DFT results

orthorhombic ordered PbSe0.5Te0.5 (space group No. 74) by GFN1-xTB (tight binding) → V/N 28.1 A^3/atom
W7Mo (space group P-4m2), -1.6% uniaxial strain along [001] by EAM (force field) → V/N 16.5 A^3/atom
SrHgO2 (space group Pnma) by PBE → V/N 16.4 A^3/atom; vs measured: SrHgO2 (P3221): volume 20.14 Å³/atom (diffraction)
hexagonal ordered Zr2Al0.5In0.5 (space group No. 187) by PBE → V/N 21.8 A^3/atom
rhombohedral Mn3CoSi4 (space group No. 146), uniaxial [0001] strain of -1% by PBE → V/N 11.3 A^3/atom
orthorhombic CuSiN2 (space group No. 33), external pressure of 2.5 GPa by SevenNet-l3i5 (machine-learned potential) → V/N 10.2 A^3/atom
trigonal ordered GaTe0.75Se0.25 (space group No. 156), +1.5% (0001) biaxial strain by PET-OMAD-S+D3(BJ) (machine-learned potential) → V/N 27.3 A^3/atom
trigonal ordered NbMoS0.5Se3.5 (space group No. 156), +0.5% (0001) biaxial strain by GFN1-xTB (tight binding) → V/N 18.6 A^3/atom
Ca3Zn6As3BiP2 (space group P31m), -0.8% uniaxial strain along [11-20] by PBE → V/N 21.7 A^3/atom
hcp Co (space group P63/mmc) by PBE → V/N 10.8 A^3/atom; vs measured: volume 11.08 Å³/atom (diffraction)
TiTaCoAl3 (space group Amm2) by r2SCAN → V/N 14.7 A^3/atom
orthorhombic ordered AlAs0.25Sb0.75 (space group No. 65) by PBEsol → V/N 20.6 A^3/atom
InSe (space group Pnnm) by PET-MAD-S 1.6 (machine-learned potential) (remark: doubtful: it relaxed to a cell whose proportions differ from the given one's by over 8%) → V/N 27.6 A^3/atom
trigonal Ga5AlN6 (space group No. 156), +2.4% (0001) biaxial strain by MACE-MPA-0 (machine-learned potential) → V/N 12.0 A^3/atom
B2 MgY by r2SCAN → V/N 27.7 A^3/atom; vs measured: volume 27.65 Å³/atom (diffraction)
monoclinic GeSi2O6 (space group No. 5), -1.5% (100) biaxial strain by rigid-ion Morse (force field) → V/N 13.4 A^3/atom